crystal, symmetry, case, method, remark, result, experiment
KBe2BO3H2, R32, in the KBe2BO3F2 lattice, HSE06@PBE, -, calculated band-gap energy 5.99 eV, -
AgBiSb2Te4, Cmmm, -, HSE06, doubtful: it includes the strain energy of another functional's geometry, total energy with respect to the I4/mmm-ordered phase -11.96 meV atom⁻¹, -
tungsten diselenide, Pmn21, under 8 GPa pressure, rev-vdW-DF2, -, atomic volume 18.8 Å³ per atom, WSe2 (P63/mmc) at ambient pressure: volume = 20.15 Å³/atom (diffraction)
FePdS2, P-6m2, uniaxially strained by -1% along [0001], PBEsol+DMFT, -, calculated band-gap energy 0.00 eV, -
Ag3AlGa2S6, P31c, +2.4% uniaxial strain along [11-20], PET-OMat-S (machine-learned potential), -, atomic volume 19.4 Å³ per atom, -
BaLaNiSbO6, Cm, under 8 GPa pressure, PBEsol+U, -, largest on-site spin moment 1.718 μ_B, -
ScBiO4, Cmmm, +1% isotropic strain within the (010) plane, PBEsol, -, energy relative to the unstrained structure 3.193 meV atom⁻¹; avg. in-plane stress (+ = tension) 4.138 GPa; median optical excitation energy 5.602 eV, -
RuCu4Au4, I4/mmm, -, r2SCAN, -, atomic volume 14.7 Å³ per atom, -